Formula & Symmetry & Case & Theory & Remark & Result & experimental value \\
\hline
CuAu-ordered Ga2AsP & P-4m2 & gap: HSE06, wavelength: 589, thickness: 500 & DFT-r2SCAN & - & calculated Kane energy at the minimum direct band gap 8.60 eV & - \\
Ca2PbGe2 & P4/mbm & - & DFT-r2SCAN & - & magnetic moment 0.0 μ_B/atom & - \\
orthorhombic MoHoB4 & Pbam, orthorhombic & - & r²SCAN+rVV10 & - & formation enthalpy -0.7 eV per atom & - \\
rhombohedral RhTi9Sc8B36 & R-3m, rhombohedral & - & DFT-r2SCAN & - & formation enthalpy -1.0 eV per atom & - \\
monoclinic ZrSi29N40 & Pm, monoclinic & - & DFT-r2SCAN & - & calculated band-gap energy 3.8 eV & - \\
BiGaO3 & Pcca & neutral O vacancy & DFT-r2SCAN & - & total magnetic moment difference (cell with one vacancy minus perfect cell) 0.00 μ_B & - \\
stannite InZn2CuSe4 & - & - & r²SCANh & - & mean atomic volume 24 Å³/atom & - \\
Cu2ZnSiSe2S2 & C2 & - & DFT-HSE06 & - & calculated lowest direct bandgap 2.11 eV; calculated Eg^SOC 2.08 eV & - \\
monoclinic Ta3InO9 & C2/c, monoclinic & - & DFT-HSE06 & - & magnetic moment 0.0 μ_B/atom & - \\
Nb8Ni2PdSb4 & I-42m & interstitial C & DFT-r2SCAN & - & interstitial carbon binding energy -1.24 eV; relaxation volume of one C interstitial 10.0 Å^3; net cell magnetic moment change ΔM for one added C atom 0.00 μ_B & - \\
CoTeO3 & Pnma & - & r²SCAN+U+rVV10 & - & bulk modulus K 110 GPa & - \\
cubic ordered Mg0.75Cd0.25Se & P-43m, cubic & - & the study of doping limits (r²SCAN+rVV10, against HSE06's band edges) & - & upper limit of the Fermi level under n-type doping, measured down from the CBM -0.27 eV; EF − EV at the p-type doping limit 0.27 eV & - \\
orthorhombic ReWHf & Imma, orthorhombic & - & DFT-r2SCAN & - & shear modulus 90 GPa; Young's modulus E 241 GPa & - \\
tetragonal GaNb3 & P42/n, tetragonal & - & DFT-r2SCAN & - & formation enthalpy -0.2 eV per atom & - \\
rhombohedral Tb4Se3 & R-3m, rhombohedral & - & r²SCAN+rVV10 & - & formation enthalpy -1.8 eV per atom & - \\
tetragonal Al4V2Hf & I4/mmm, tetragonal & - & DFT-r2SCAN & - & crystal density 5.83 g/cm^3; energy of cohesion 4.72 eV per atom; DOS(EF) 0.25 per eV per atom & - \\
orthorhombic HgAg2SiS4 & Pmn21, orthorhombic & - & r²SCAN+rVV10 & - & bulk modulus K 64 GPa & - \\
Bi2GeSe4 & R-3m & - & DFT-HSE06 & - & calculated lowest direct bandgap 0.90 eV; calculated Eg^SOC 0.38 eV & - \\
monoclinic double perovskite NbYbSr2O6 & - & (1 1 -3) facet & r²SCAN+rVV10 & - & surface energy per unit area 1.4 J m-2 & - \\
β′-LZP & - & - & r²SCAN+rVV10 & - & bulk modulus K 69 GPa & - \\
CdZn2S3 & Cc & - & DFT-r2SCAN & - & mean atomic volume 21 Å³/atom & - \\
MgAgSb & F-43m & (100) surface & DFT-r2SCAN & - & work function φ 4.1 eV & - \\
trigonal Ga2CuSc3 & P-3m1, trigonal & - & DFT-r2SCAN & - & crystal density 5.15 g/cm^3; formation energy ΔEcp relative to the most competing phases 32 meV per atom; energy of cohesion 4.15 eV per atom; DOS(EF) 0.56 per eV per atom & - \\
layered perovskite distrontium titanate & - & (0 0 1) facet & the study of adsorption in HSE06+D4 (starting from r²SCAN's structures) & - & adsorption energy ΔE_Cl calculated with HSE06+D4 0.30 eV & - \\
tetragonal In2GeTe4 & I-4, tetragonal & - & r²SCAN+rVV10 & - & formation enthalpy -0.2 eV per atom & - \\
orthorhombic PbBa3Te4 & Pmmm, orthorhombic & (0 1 0) facet & r²SCAN+rVV10 & - & surface energy per unit area 0.3 J m-2 & - \\
NaCl-type lanthanum mononitride & - & - & DFT-r2SCAN & - & mean atomic volume 19 Å³/atom & volume = 18.30 Å³/atom (diffraction) \\
trigonal CuHoSeS & P3m1, trigonal & - & DFT-HSE06 & 4f levels left out & calculated lowest direct bandgap 2.79 eV & - \\
monoclinic BaAs2 & P21/m, monoclinic & - & r²SCAN+rVV10 & - & magnetic moment 0.0 μ_B/atom & - \\
Fe2GeSi & P4/mmm & interstitial Ne & DFT-r2SCAN & with one Fe atom pushed out of its site, for that concentration alone, with the framework broken & interstitial neon binding energy -7.85 eV & - \\
Fe2CoSn & F-43m & interstitial N & DFT-r2SCAN & - & interstitial nitrogen binding energy -1.19 eV; relaxation volume of one N interstitial 8.3 Å^3; net cell magnetic moment change ΔM for one added N atom 0.61 μ_B & - \\
tetragonal MnMgGe & P4/nmm, tetragonal & ion: Mn, by: vacancy, directions: 1 & a search for hops corrected in HSE06 (with a learned potential, which alone relaxed some or all structures) & - & HSE06 migration energy for vacancy-mediated Mn diffusion along the most favorable pathway 0.96 eV & - \\